Calculated properties

At the optB88-vdW level, ScGaN2 (P4/mmm) shows an average volume per atom of 10.7 Å³/atom.

At the PET-OMat-S (machine-learned potential) level, TiNbVN3 (P-6m2) (P-6m2 order with 14% unlike pairs) shows an average volume per atom of 9.9 Å³/atom.

According to PBEsol, ScLa3 (Imm2) (ε_[010] = -2.4%, uniaxial) has an average volume per atom of 31.4 Å³/atom.

At the PBE level, Nb2W5 (C2/m) (-1% biaxial strain in the (010) plane) shows an average volume per atom of 16.5 Å³/atom.

According to LDA, AlSb (F-43m) has an average volume per atom of 28.8 Å³/atom. Measurements on it find a volume of 28.86 Å³/atom (diffraction).

At the MACE-MPA-0 (machine-learned potential) level, cubic perovskite lead metastannate (Pm-3m) (Pmmm initial structure) shows an average volume per atom of 14.0 Å³/atom. Measurements on PbSnO3 (Fd-3m) find a volume of 15.39 Å³/atom (diffraction).

At the PET-OMat-S (machine-learned potential) level, ScAlBN3 (P-3m1) shows an average volume per atom of 10.5 Å³/atom.

At the PBEsol level, rhombohedral BFO (R3c) shows an average volume per atom of 12.1 Å³/atom. In experiments on it, the volume is 12.46 Å³/atom (298 K, diffraction).

According to PET-MAD-S 1.6 (machine-learned potential), MoFeCa2O6 double perovskite (under biaxial strain of +1.5% in the (010) plane) has an average volume per atom of 11.0 Å³/atom. In experiments on unstrained MoFeCa2O6 (P21/c), the volume is 11.52 Å³/atom (diffraction).

According to r2SCAN, Ba2ZnOsO6 (Fm-3m) (at 3 GPa) has an average volume per atom of 13.0 Å³/atom.

At the PBEsol level, ordered VTa0.5Nb0.5O4 (Imm2) (opposite spins on successive (001) layers) shows an average volume per atom of 10.8 Å³/atom.

At the SevenNet-0+D3(BJ) (machine-learned potential) level, LiScBr4 (Cmmm) shows an average volume per atom of 26.7 Å³/atom.

According to PBEsol, CrHf4N5 (I4/m) (under biaxial strain of -3% in the (001) plane) has an average volume per atom of 10.4 Å³/atom.

At the PBEsol level, Al6PAs2Sb3 (P3m1) shows an average volume per atom of 25.5 Å³/atom.

At the LDA level, GeSn2N4 (I-42d) (at 8 GPa) shows an average volume per atom of 12.0 Å³/atom.

At the PET-OMAD-S (machine-learned potential) level, InCuLiS3 (Imm2) (at 6 GPa) shows an average volume per atom of 16.8 Å³/atom.

At the LDA level, rutile hafnium dioxide (P4_2/mnm) (under biaxial strain of +1.2% in the (001) plane) shows an average volume per atom of 12.4 Å³/atom. Experiment gives unstrained HfO2 (P21/c) a volume of 11.53 Å³/atom (diffraction).

At the r2SCAN level, Pb2ScSbO6 (P4/mmm) (at 4 GPa) shows an average volume per atom of 13.1 Å³/atom.

At the PET-OMAD-S (machine-learned potential) level, Mo3VC2 (Pc) (under biaxial strain of +2% in the (001) plane) shows an average volume per atom of 12.1 Å³/atom.

At the PBEsol level, baddeleyite (zirconium oxide) (at 16 GPa) shows an average volume per atom of 10.5 Å³/atom. Experimentally, ZrO2 (P21/c) at ambient pressure has a volume of 11.70 Å³/atom (diffraction).

At the PBE+U level, CoFeCd3O6 (R-3c) shows an average volume per atom of 12.7 Å³/atom.

At the PBE level, CrMo2NbN4 (P2/m) (under biaxial strain of +1.5% in the (100) plane) shows an average volume per atom of 10.0 Å³/atom.

At the PET-OMat-S (machine-learned potential) level, lanthanum disilicide (LaSi2) (I4/mmm) shows an average volume per atom of 25.6 Å³/atom.

According to MACE-MPA-0 (machine-learned potential), ordered Sn0.5Si0.5O2 (Pc) (under biaxial strain of -2% in the (001) plane) has an average volume per atom of 15.8 Å³/atom.